DFT results

Compound  Space group  Case  Functional  Remark  Heat of formation [eV per atom]  lab value
BaBi$_2$O$_6$  C2/c, no. 15  -  SevenNet-0 (machine-learned potential)  -  -1.41  -
IrCo8  I4/mmm  -  GGA-PBEsol  -  0.04  -
Au$_8$Zn$_2$Sn  C2/m, no. 12  -  r²SCAN  -  -0.10  -
RbSnBi  P6$_3$mc, no. 186  -  r²SCAN+D3(BJ)  -  -0.35  -
Ta4MoSe10  R3m  -  r²SCAN  doubtful: it includes the strain energy of another functional's geometry  -0.88  -
CaPt$_2$ZnSi  P4/nmm, no. 129  -  GGA-PBEsol  -  -0.88  -
Hf2TaMoGe2  Pmc21  -  r²SCAN  -  -0.67  -
Sc3HfCd4  P4/mmm  -  GGA-PBEsol  -  -0.23  -
TaNbPd  P4/nmm, no. 129  -  DFT-LDA  doubtful: it includes the strain energy of another functional's geometry  -0.25  -
Cd4 S1 Se1 Te2  I-4, tetragonal  -  r²SCAN  -  -0.65  -
ReMo$_2$Te$_6$  C2/m, no. 12  -  PET-OMat-S (machine-learned potential)  doubtful: it includes the strain energy of another functional's geometry  -0.07  -
CuInS2  P1  -  r²SCAN  -  -0.61  CuInS2 (I-42d): formation enthalpy = -221.7 kJ/mol
SiP$_2$O$_6$F$_2$  P$\bar{3}$, no. 147  -  rev-vdW-DF2  -  -2.55  -
Lu$_2$SnSe  R$\bar{3}$m, no. 166  -  r²SCAN  -  -1.26  -
Ca5Ga4Pb  P4/mmm  -  vdW-DF3-opt1  doubtful: it includes the strain energy of another functional's geometry  -0.52  -
C$_{18}$H$_{16}$N$_2$S$_4$  P$\bar{1}$, no. 2  -  N12  doubtful: it includes the strain energy of another functional's geometry  -0.01  -
Tl$_3$SeO$_3$F$_3$  R3m, no. 160  -  r²SCAN  -  -1.30  -
HgZn$_3$STe$_3$  R3m, no. 160  -  DFT-LDA  doubtful: it includes the strain energy of another functional's geometry  -0.28  -
NiPt$_2$Al$_4$  C2/m, no. 12  -  SevenNet-0 (machine-learned potential)  -  -0.72  -
Sc$_2$InGaO$_6$  R3, no. 146  R3 order with 33% unlike pairs  TPSS  doubtful: it includes the strain energy of another functional's geometry  -2.60  -
Cd2Sn2TeSSe2  Cm  -  SevenNet-l3i5 (machine-learned potential)  doubtful: it includes the strain energy of another functional's geometry  -0.38  -
Ta$_6$Al$_7$  R$\bar{3}$m, no. 166  -  DFT-LDA  doubtful: it includes the strain energy of another functional's geometry  -0.23  -
Cd$_2$SeTe  P4/nmm, no. 129  -  r²SCAN+rVV10  -  -0.49  -
Fe$_2$YO  Imma, no. 74  -  GGA-PBEsol  doubtful  -0.56  -
InGa3Al2As2Sb4  P1  P1 order with 36% unlike pairs  r²SCAN  -  -0.30  -
Li$_2$TcF$_6$  P$\bar{3}$m1, no. 164  -  vdW-DF3-opt2  doubtful: it includes the strain energy of another functional's geometry  -2.40  -
SO2  P42/mnm  -  RPA@r²SCAN  -  0.22  -
AuZn$_5$  F$\bar{4}$3m, no. 216  -  GGA-PBEsol  -  -0.01  -
SnPtO4  P2/m  -  DFT-LDA  doubtful: it includes the strain energy of another functional's geometry  -1.40  -
MnNi$_6$Ga  P4/mmm, no. 123  -  LAK  doubtful  -0.22  -
Sc$_2$AuS  Cmcm, no. 63  -  r²SCAN  -  -1.48  -
CsPo  P6$_3$/mmc, no. 194  -  GGA-PBEsol  -  -0.74  -